Calculated properties

Crystal  Symmetry  System  Functional  Result
ζ-Mn2N  -  -  r2SCAN  bulk modulus B0 111 GPa
orthorhombic O4SrTlV  P2_12_12_1  -  PBEsol ΔSCF, scaled to measurement  estimated energy of the first Ce³⁺ 4f–5d absorption band 3.34 eV
Fe2BP3O12  P63/m  -  r²SCAN+U  largest local moment 4.02 μ_B; saturation magnetization 0.00 T; magnetic energy difference ΔE = E_other − EFM (lowest-energy other order) -10 meV per magnetic atom
Zr3RuO  Cmcm  interstitial Cl  r2SCAN  change in the cell's net magnetic moment due to a single chlorine interstitial 0.00 μ_B